DFT results

GW (G0W0 from PBE) run on Mg2AlTaO6 (P4/mmm) finished: computed smallest direct gap = 3.922 eV
DFT-PBEsol run on Na4Au2CTe (Amm2) (remark: doubtful: the gap is so narrow that the bands may be crossed or inverted) finished: computed smallest direct gap = 0.031 eV
HSE06@PBE run on ordered Rb0.5K0.5MgF3 (Fm-3m) finished: computed smallest direct gap = 9.590 eV
revPBE+D3(BJ) run on CaF2 (Fm-3m) finished: computed smallest direct gap = 7.599 eV [expt.: smallest direct gap 11.7 eV (fluorite, single crystal, Γ15-Γ1 interband transition, above exciton peak, reflection spectra)]
HSEsol run on ScInGa2Al2N6 (Cm), (100) biaxial strain, ε = +1% finished: computed smallest direct gap = 3.172 eV
PBE0@PBE run on fluorite-type BaCl2 finished: computed smallest direct gap = 7.632 eV
DFT (LDA) run on InCu7O4 (C2/m), (001) biaxial strain, ε = -2% finished: computed smallest direct gap = 0.397 eV
DFT-PBE run on HfNiSi (F-43m), +3% biaxial strain in the (001) plane, other dimensions held finished: computed smallest direct gap = 1.129 eV
HSE06@PBE run on HfSi3C4 (P3m1) finished: computed smallest direct gap = 2.151 eV
HSE06@PBE run on Mg2Si (Fm-3m) finished: computed smallest direct gap = 2.519 eV [expt.: smallest direct gap 2.27 eV (antifluorite, E0 transition at k = 0, tentative assignment, electroreflectance)]
GW (G0W0 from PBEsol) run on KLaHf2O6 (Amm2) finished: computed smallest direct gap = 5.651 eV
r²SCAN+rVV10 run on GaS (R-3m), +2.4% biaxial strain in the (0001) plane, other dimensions held finished: computed smallest direct gap = 1.528 eV [expt.: GaS (3-layer polytype, R-3m): band gap 2.55 eV (film, room-temperature photoluminescence)]